Simulation summary

formula & space group & system & measured & theory & volume [Å³/atom] \\
\hline
silver telluride (Ag$_2$Te) & Pn-3m, No. 224 & treated as non-magnetic & Ag2Te (P21/c): volume 22.58 Å³/atom (295 K, diffraction) & r2SCAN+rVV10 & 35.8 \\
TiICl$_2$ & Cmcm, No. 63 & - & - & r2SCAN+U+rVV10 & 29.8 \\
Tl$_2$TiOBr$_4$ & P4mm, No. 99 & - & - & r2SCAN+rVV10 & 28.6 \\
SrMoO4 & P4/nbm & - & SrMoO4 (I41/a): volume 14.64 Å³/atom (298 K, diffraction) & DFT-r2SCAN & 14.6 \\
KSbP$_2$Se$_6$ & P2$_1$, No. 4 & - & volume 27.52 Å³/atom (diffraction) & r2SCAN+rVV10 & 27.4 \\
RhSbSe$_2$S & Pnma, No. 62 & - & - & r2SCAN+rVV10 & 21.9 \\
alpha-RuP$_4$ & - & - & RuP4 (P-1): volume 15.44 Å³/atom (diffraction) & DFT-r2SCAN & 15.5 \\
chromium molybdenum fluoride (CrMoF$_6$) & Fm-3m, No. 225 & - & - & DFT-PBE & 15.6 \\
lead ytterbium sulfide (PbYbS$_2$) & R-3m, No. 166 & - & - & DFT-r2SCAN & 24.4 \\
dysprosium metaborate & C2, #5 & - & - & r2SCAN+rVV10 & 11.0 \\
cesium molybdenum fluoride (CsMoF$_4$) & P1, No. 1 & - & - & DFT-r2SCAN & 21.0 \\
AlZrF6 & P-1 & - & - & DFT-r2SCAN & 13.5 \\
Li$_3$B$_{13}$N$_{14}$ & P1, No. 1 & - & - & r2SCANh & 9.6 \\
erbium nickel arsenide (ErNi4As2) & P4_2/mnm & - & volume 13.98 Å³/atom (diffraction) & DFT-r2SCAN & 13.7 \\
rubidium tin chloride (RbSnCl$_3$) & P2$_1$/c, No. 14 & - & - & r2SCAN+rVV10 & 30.6 \\
La2NiSnTe & P63/mmc & - & - & DFT-r2SCAN & 28.6 \\
barium zirconium titanium oxide (Ba$_2$ZrTiO$_6$) & Fm-3m, No. 225 & - & - & r2SCAN+U & 13.8 \\
Sr-Ga-Sn compound SrGaSn & P-6m2, No. 187 & - & SrGaSn (P63/mmc): volume 27.91 Å³/atom (diffraction) & DFT-r2SCAN & 28.7 \\
ClOF$_3$ & P2$_1$/m, No. 11 & - & - & r2SCAN+rVV10 & 14.0 \\
lutetium copper sulfide (LuCu$_3$S$_3$) & R-3, No. 148 & - & - & DFT-PBE & 17.3 \\
Sb2O3 & P63 & - & Sb2O3 (Fd-3m): volume 17.34 Å³/atom (diffraction) & DFT-PBE & 38.0 \\
rubidium strontium thorium fluoride (RbSrThF$_7$) & P2$_1$/m, No. 11 & - & - & DFT-r2SCAN & 16.8 \\
barium tungsten oxide (BaWO$_4$) & I-4, No. 82 & - & - & PBE0 & 16.1 \\
Cs-Tl-Bi compound Cs$_3$Tl$_3$Bi$_2$ & Cmcm, No. 63 & - & - & DFT-PBE & 52.1 \\
ruthenium molybdenum antimonide (Ru$_2$MoSb) & I4/mmm, No. 139 & - & - & DFT-r2SCAN & 15.6 \\
AuCu3-type YTl$_3$ & Pm-3m, No. 221 & - & volume 25.63 Å³/atom (diffraction) & DFT-r2SCAN & 26.5 \\
chromium nickel silicide (Cr$_3$Ni$_2$Si) & I4$_1$/a, No. 88 & - & - & r2SCAN+rVV10 & 12.4 \\
sodium calcium arsenide (NaCa$_4$As$_3$) & P1, No. 1 & - & - & DFT-r2SCAN & 27.5 \\
RbC$_3$F & R-3m, No. 166 & - & - & r2SCAN+rVV10 & 14.9 \\
Eu$_6$Sn$_2$NCl & Fm-3m, No. 225 & - & - & DFT-r2SCAN & 28.8 \\
Cu2FeVO4 & C2/m & - & - & r2SCAN+U & 11.3 \\
Zn$_2$SiSe$_4$ & I-42m, No. 121 & - & - & DFT-HSE06 & 24.4 \\